DFT results

1. Sr2MnO3 (Immm): r2SCAN (remark: without LO-TO splitting) highest-frequency Γ mode without LO–TO splitting 535 cm-1
2. Au4SnSb (P4mm): r2SCAN (remark: doubtful: it relaxed to a cell whose proportions differ from the given one's by over 8%; without LO-TO splitting) highest-frequency Γ mode without LO–TO splitting 156 cm-1
3. Sr₂LuWO₆ (C2/m, monoclinic), [100]–[010] shear strain: +2.25%: r2SCAN (remark: without LO-TO splitting) highest-frequency Γ mode without LO–TO splitting 811 cm-1
4. ilmenite cadmium metastannate: r2SCAN+D3(BJ) (remark: without LO-TO splitting) highest-frequency Γ mode without LO–TO splitting 630 cm-1
5. BaAs₂Sb (C2/m, monoclinic): r2SCAN (remark: without LO-TO splitting) highest-frequency Γ mode without LO–TO splitting 235 cm-1
6. NbZr₂ (P6/mmm, hexagonal), lattice parameters set to HfZr₂ values: r2SCAN (remark: without LO-TO splitting) highest-frequency Γ mode without LO–TO splitting 149 cm-1
7. Zn6S5Te (Cm), +1% uniaxial strain along [010]: HSE06 (remark: without LO-TO splitting) highest-frequency Γ mode without LO–TO splitting 333 cm-1
8. LaCu₂Zn₃ (P6/mmm, hexagonal): SevenNet-l3i5 (machine-learned potential) (remark: without LO-TO splitting) highest-frequency Γ mode without LO–TO splitting 209 cm-1
9. YNi₂Al₃ (P6/mmm, hexagonal): MACE-MPA-0 (machine-learned potential) (remark: without LO-TO splitting) highest-frequency Γ mode without LO–TO splitting 444 cm-1
10. YInS₃ (Pnma, orthorhombic): r2SCAN+D3(BJ)-ATM (remark: without LO-TO splitting) highest-frequency Γ mode without LO–TO splitting 336 cm-1
11. CuHg2BS4 (I-4), +0.75% uniaxial strain along [100]: r2SCAN (remark: without LO-TO splitting) highest-frequency Γ mode without LO–TO splitting 598 cm-1
12. Zr₂N₂Te (P6₃/mmc, hexagonal), biaxially strained by +2% in the (0001) plane, cell otherwise fixed: PBEsol (remark: without LO-TO splitting) highest-frequency Γ mode without LO–TO splitting 581 cm-1
13. rutile vanadium dioxide (P4₂/mnm, tetragonal), +1.5% isotropic strain within the (110) plane: r2SCAN (remark: without LO-TO splitting) highest-frequency Γ mode without LO–TO splitting 613 cm-1; vs lab value: unstrained VO2 (low-temperature phase, P21/c): highest zone-centre phonon 710 cm⁻¹ (infrared-active, E perpendicular to a_m, infrared spectroscopy)
14. RbNaSb2S4 (C2): MACE-MPA-0 (machine-learned potential) (remark: doubtful: it relaxed to a cell whose proportions differ from the given one's by over 8%; without LO-TO splitting) highest-frequency Γ mode without LO–TO splitting 321 cm-1
15. TiRuRhGe (F4̄3m, cubic): HSE06 (remark: without LO-TO splitting) highest-frequency Γ mode without LO–TO splitting 245 cm-1
16. MgO2 (Pa-3), +3% uniaxial strain along [001]: WC (remark: without LO-TO splitting) highest-frequency Γ mode without LO–TO splitting 883 cm-1
17. Sb2Se2Te (R3m), -2% uniaxial strain along [0001]: PET-OMat-S+D3(BJ) (machine-learned potential) (remark: without LO-TO splitting) highest-frequency Γ mode without LO–TO splitting 186 cm-1
18. AlHfBi (P4/nmm): HSE06 (remark: without LO-TO splitting) highest-frequency Γ mode without LO–TO splitting 273 cm-1
19. strontium zirconate (Pnma, orthorhombic): PBEsol (remark: without LO-TO splitting) highest-frequency Γ mode without LO–TO splitting 776 cm-1
20. WPt2 (Immm), -1.5% uniaxial strain along [100]: PBEsol (remark: without LO-TO splitting) highest-frequency Γ mode without LO–TO splitting 189 cm-1
21. NiAg₂ (I4/mmm, tetragonal): HSE06 (remark: without LO-TO splitting) highest-frequency Γ mode without LO–TO splitting 200 cm-1
22. Hf₂SnS₃Se₃ (P3m1, trigonal), +1.5% isotropic strain within the (0001) plane: r2SCAN+D3(BJ) (remark: without LO-TO splitting) highest-frequency Γ mode without LO–TO splitting 339 cm-1
23. 4Hb-TaS2 (P63/mmc), -2.25% biaxial strain in the (11-20) plane, other dimensions held: rVV10 (remark: without LO-TO splitting) highest-frequency Γ mode without LO–TO splitting 386 cm-1; vs lab value: unstrained TaS2 (2H, P63/mmc): highest zone-centre phonon 400 cm⁻¹ (Raman spectroscopy)
24. Nb₃Ru₂Mo₂ (R3̄m, rhombohedral): PBEsol (remark: without LO-TO splitting) highest-frequency Γ mode without LO–TO splitting 236 cm-1
25. InGaPAs (P3m1, trigonal): PET-OMAD-S (machine-learned potential) (remark: without LO-TO splitting) highest-frequency Γ mode without LO–TO splitting 332 cm-1
26. 3R-MoS2 (R3m), +3% uniaxial strain along [11-20]: SevenNet-0+D3(BJ) (machine-learned potential) (remark: without LO-TO splitting) highest-frequency Γ mode without LO–TO splitting 420 cm-1; vs lab value: unstrained MoS2 (P63/mmc): highest zone-centre phonon 470 cm⁻¹ (300 K, infrared reflectivity)
27. trigonal silver dicyanamide (AgC₂N₃): r2SCAN (remark: without LO-TO splitting) highest-frequency Γ mode without LO–TO splitting 2391 cm-1
28. CdZn3S2Se2 (Amm2), on the lattice of MgZn3S2Se2: r2SCAN (remark: without LO-TO splitting) highest-frequency Γ mode without LO–TO splitting 315 cm-1
29. Nb₅Cr (Cmmm, orthorhombic), 15 GPa: PBEsol (remark: without LO-TO splitting) highest-frequency Γ mode without LO–TO splitting 275 cm-1
30. ilmenite-type lithium niobate (R3̄, rhombohedral), [11̄00]–[112̄0] shear strain: +3%: PET-OMat-S (machine-learned potential) (remark: without LO-TO splitting) highest-frequency Γ mode without LO–TO splitting 753 cm-1; vs lab value: unstrained LiNbO3 (R-3): highest zone-centre phonon 738 cm⁻¹ (powder, Raman scattering)
31. Sr₂CdS₃ (Immm, orthorhombic): r2SCAN+D3(BJ) (remark: without LO-TO splitting) highest-frequency Γ mode without LO–TO splitting 265 cm-1
32. TiW₃ (Immm, orthorhombic): HSE06 (remark: without LO-TO splitting) highest-frequency Γ mode without LO–TO splitting 306 cm-1